compound  space group  case  theory  remark  result  experiment
rhombohedral Li₂TeBr₆  R3̄, rhombohedral  -  MACE-MPA-0+D3(BJ) (machine-learned potential)  -  formation energy -1.2 eV per atom  -
SrAu2F12  P-4m2  -  N12-SX  -  calculated smallest direct gap 4.146 eV  -
trigonal Cd₅HgS₅Te  P3m1, trigonal  at 8 GPa  PBEsol  -  volume 23 Å³ per atom  -
tetragonal FePd₅  P4/mmm, tetragonal  -  EAM (force field)  -  volume 14 Å³ per atom  -
triclinic C₂₄H₁₆F₄I₂N₂  P1̄, triclinic  -1.2% uniaxial strain along [010]  vdW-DF-cx  doubtful: the cells may differ in a second way, such as a distortion that only some of them made, so their differences needn't come from the stated change  hole mass (harmonic mean over directions) 4.849 m_e  -
Hf2RhCu3Al2  P3m1  -  LDA  -  density of states within about 0.2 eV of the Fermi level 0.519 states/eV per atom  -
triclinic C₂₂H₁₂Se₂  P1, triclinic  -  LDA  doubtful  electron effective mass 2.14 electron masses  -
trigonal NbWMoSe₆  P3m1, trigonal  -  r²SCAN+rVV10  -  calculated band gap 0.0 eV  -
tetragonal Ag₅GaAs  P4/mmm, tetragonal  -  PBEsol  doubtful: two programs disagree under PBEsol  refractive index at 193 nm 0.991; extinction coefficient at 193 nm 1.667  -
Zr2PtS6  C2/m  at 6 GPa  HISS  -  calculated band gap 1.6 eV  -
tetragonal Y₂FeAu  P4/mmm, tetragonal  -  WC  doubtful  density of states within about 0.2 eV of the Fermi level 1.055 states/eV per atom; mean Fermi velocity 3.275 10⁵ m/s; largest spin moment on one atom 1.595 μB  -
trigonal SrCu₂GeSb₂  P3̄m1, trigonal  -  HSE06  -  shear modulus (Hill average) 25.09 GPa; Young's modulus (Hill average) 65.38 GPa; elastic constant C11 105.7 GPa; elastic constant C12 51.02 GPa; elastic constant C13 36.39 GPa; elastic constant C33 62.69 GPa  -
trigonal Lu₂Ge₂O₅  P3̄m1, trigonal  on the lattice of Sc2Ge2O5  HSE06  -  onset of strong absorption (10 per μm) 1.672 eV; reflectance at 589 nm 21.62 %; refractive index at 589 nm 2.641; extinction coefficient at 589 nm 0.469; refractive index at 193 nm 2.547; extinction coefficient at 193 nm 1.820  -
orthorhombic SrLi₂Ni  Cmcm, orthorhombic  -  PET-OMat-S (machine-learned potential)  -  shear modulus (Hill average) 18.37 GPa; Young's modulus (Hill average) 44.77 GPa; Poisson's ratio (Hill average) 0.218; longitudinal speed of sound in a polycrystal 4.122 km/s; transverse speed of sound in a polycrystal 2.475 km/s; elastic Debye temperature 290.1 K  -
orthorhombic SnBr₂  Pnma, orthorhombic  +1.5% uniaxial strain along [001]  rSCAN  -  electron effective mass 0.62 electron masses  -
trigonal Ti₅Cu₃Al₂  P3m1, trigonal  -  PET-OMat-S (machine-learned potential)  -  elastic constant C44 37.90 GPa; Poisson's ratio (Hill average) 0.396; longitudinal speed of sound in a polycrystal 4.952 km/s; transverse speed of sound in a polycrystal 2.058 km/s; elastic Debye temperature 278.7 K  -
trigonal BaFeSbO₆  P312, trigonal  spins alternating (10-11) planes  r2SCAN  -  volume 15 Å³ per atom  -
hexagonal NpBr₃  P6₃/m, hexagonal  -  PBEsol  -  volume 29 Å³ per atom  volume = 29.73 Å³/atom (diffraction)
chalcopyrite BeSiN2  I-42d  -  HSE06@PBE  -  calculated smallest direct gap 4.915 eV  -
orthorhombic ordered Ta₀.₅Nb₀.₅Mo  Pmmm, orthorhombic  -3% biaxial strain in the (010) plane  HSE06  -  density of states within about 0.2 eV of the Fermi level 0.587 states/eV per atom; mean Fermi velocity 7.380 10⁵ m/s; energy relative to the unstrained cell 29.29 meV/atom; mean in-plane stress, positive in tension -10.22 GPa  -
monoclinic LaIn₂BiTe₄  P2/m, monoclinic  -  r2SCAN  -  lattice constant a 7.975 Å; lattice constant b 4.583 Å; lattice constant c 8.290 Å; density 6.293 g/cm³; mean distance to the nearest neighbour 3.252 Å; β of the conventional cell 108.7 °  -
TaW2N3  R32  on the lattice of TaV2N3  SCAN  -  density of states within about 0.2 eV of the Fermi level 0.371 states/eV per atom  -
cubic LaAu₄Sn  F4̄3m, cubic  -  WC  doubtful: it includes the strain energy of another functional's geometry  formation energy -0.5 eV per atom  -
triclinic C₁₀H₁₀O₄S₂  P1̄, triclinic  at 4 GPa  rVV10  -  volume 9 Å³ per atom  C10H10O4S2 (P-1) at ambient pressure: volume = 10.29 Å³/atom (296 K, diffraction)
orthorhombic ZrTe₃  Cmcm, orthorhombic  at 4.5 GPa  TASK  -  density of states within about 0.2 eV of the Fermi level 0.231 states/eV per atom  -
orthorhombic InB₃PBi₃  Pmm2, orthorhombic  -  HSE06  -  density of states within about 0.2 eV of the Fermi level 0.139 states/eV per atom  -
monoclinic Al₂InGa₅As₇Sb  Pm, monoclinic  -0.5% uniaxial strain along [001]  PBEsol  -  volume 24 Å³ per atom  -
tetragonal InTe  I4/mcm, tetragonal  -  BEEF-vdW  -  median energy of the optical transitions 2.736 eV  -
BiGaCl6  R-3  -  r2SCAN  -  electron effective mass 0.87 electron masses  -
Mn3N  P6322  -0.8% biaxial strain in the (10-10) plane  HSE06  -  magnetic moment 2.5 μB per atom  -
CrHfF6  I4/mmm  -  CAM-B3LYP  -  largest spin moment on one atom 3.738 μB  -
tetragonal SrPd₂GaP  I4mm, tetragonal  -  PBEsol+DMFT  -  largest lasting moment of a d shell in the paramagnet 0.022 μB; largest instantaneous moment of a d shell 0.693 μB; mass enhancement of the quasiparticles 1.016  -